- HfCo3P2 [P6/mmm]: LDA density of states within about 0.2 eV of the Fermi level 0.954 states/eV per atom, spin polarisation near the Fermi level 18.11 %, largest spin moment on one atom 0.203 μB
- YZnIn [Imma]: RPBE theoretical band gap 0.0 eV
- TaTi3Si4 [Pm]: PBE formation energy -0.7 eV per atom
- MgZnSn2O6 [R3], same cell size and shape as MgZnGe2O6: HSE06@PBE theoretical smallest direct gap 5.055 eV
- SrPd2As2 [I4/mmm], pressurized to 8 GPa: LDA (remark: without LO-TO splitting) highest zone-center phonon 271 cm⁻¹
- InAl2Sb3 [Cm], Cm-ordered, unlike-pair fraction 44%: MACE-MPA-0 (machine-learned potential) volume 32 Å³ per atom
- ordered CuS0.5Se0.5 [P3m1]: WC formation energy -0.1 eV per atom
- rock-salt GeC, +1.5% isotropic strain within the (001) plane: r2SCAN density 6.725 g/cm³, mean distance to the nearest neighbour 2.146 Å, shortest distance from C to its first shell of neighbours 2.146 Å, longest distance from C to its first shell of neighbours 2.207 Å, strain normal to the (001) plane -1.299 %
- CrFePd6 [I4mm]: PBEsol theoretical band gap 0.0 eV
- NbBi [I4_1md], +1.6% isotropic strain within the (001) plane: LDA (remark: without LO-TO splitting) highest zone-center phonon 206 cm⁻¹
- WSiC2 [R3m], [0001] axis strained uniaxially by +0.75%: PBE+SOC density of states within about 0.2 eV of the Fermi level 0.374 states/eV per atom, mean Fermi velocity 3.378 10⁵ m/s
- Rb2O6IBr [Cm]: PBEsol lowest optical phonon at the zone centre (negative if imaginary) 59.37 cm⁻¹, mean electronic relative permittivity 3.491, long-wavelength refractive index (mean over directions) 1.868
- LiMnO2 [P2/c], pressurized to 6 GPa: revPBE largest spin moment on one atom 3.378 μB; vs expt.: LiMnO2 (Pmmn): ordered moment = 3.69 μB (for Mn, at 11 K, by neutron diffraction, on a powder)
- CdZnSeTe [Pmm2]: SevenNet-l3i5+D3(BJ) (machine-learned potential) lowest optical phonon at the zone centre (negative if imaginary) 39.48 cm⁻¹
- PbP [P4/mmm]: PBEsol (remark: doubtful) mean Fermi velocity 10.91 10⁵ m/s
- KBiNb2O6 [P4/mmm], pressurized to 10 GPa: PBE theoretical band gap 0.0 eV
- ordered Ge1.5Si1.5N4 [P-6], -1.2% isotropic strain within the (0001) plane: PET-OMAD-S (machine-learned potential) volume 11 Å³ per atom
- Al4Te3 [R-3m]: PBEsol density 4.897 g/cm³, mean distance to the nearest neighbour 2.858 Å, lattice constant a 3.997 Å, lattice constant c 36.09 Å, mean distance from the Al site to its first shell of neighbours 2.854 Å
- InGa2AlP4 [Pm], [001] axis strained uniaxially by +1%: GFN1-xTB (tight binding) energy relative to the unstrained cell 0.669 meV/atom, uniaxial stress, positive in tension 0.959 GPa
- rutile TiO2, -1% isotropic strain within the (001) plane: HSEsol theoretical band gap 3.3 eV; vs expt.: unstrained TiO2 (rutile, P42/mnm): band gap = 3.0 eV (bulk)
- Ba2FeNbO6 [P4/mmm], -0.8% isotropic strain within the (110) plane: PBE volume 14 Å³ per atom
- SnO, two-dimensional (2D) nanosheet, uniaxial strain εxx = +1.5%, x ∥ shortest lattice vector: PBEsol hole mass (harmonic mean over directions) 3.810 m_e, energy relative to the unstrained cell -0.116 meV/atom, uniaxial stress, positive in tension -0.078 N/m
- ordered Sn0.5Ge0.5O2 [Pmn2_1]: HSE06@PBE theoretical band gap 2.4 eV
- matlockite-type PbFBr: HSE06@PBE theoretical band gap 3.4 eV
- InGaPSb [P3m1], +1% isotropic strain within the (0001) plane: PBEsol energy relative to the unstrained cell 2.074 meV/atom, mean in-plane stress, positive in tension 1.276 GPa
- beta-WSi2: PBEsol elastic constant C44 145.5 GPa, Poisson's ratio (Hill average) 0.226, longitudinal speed of sound in a polycrystal 6.686 km/s, transverse speed of sound in a polycrystal 3.978 km/s, elastic Debye temperature 553.1 K; vs expt.: WSi2 (I4/mmm): Poisson's ratio = 0.14, Debye temperature = 625 K (single crystal, from elastic constants, from pulse-echo elastic constants at room temperature)
- PtNi3Si4 [Pm], -1% biaxial strain in the (001) plane: PBEsol longest distance from Pt to its first shell of neighbours 2.761 Å, strain normal to the (001) plane 1.033 %
- Ba2Sr2MoRuO8 [Amm2], -1% biaxial strain in the (001) plane: PBE longest distance from Mo to its first shell of neighbours 2.089 Å, strain normal to the (001) plane 0.686 %
- ZrO2 [Pca21], at 7.5 GPa: GW (G0W0@PBEsol) theoretical smallest direct gap 5.630 eV; vs expt.: ZrO2 (monoclinic, P21/c) at ambient pressure: smallest direct gap = 5.3 eV (electron energy loss spectroscopy)
- perovskite-type Mn4C [Pm-3m], -2% isotropic strain within the (111) plane: PBE (remark: doubtful) volume 10 Å³ per atom
- SrSnHf2O6 [Pmm2]: WC hole mass (harmonic mean over directions) 0.719 m_e
- Bi4O4TeSe [Cmmm], [010] axis strained uniaxially by +1%: PBEsol volume 19 Å³ per atom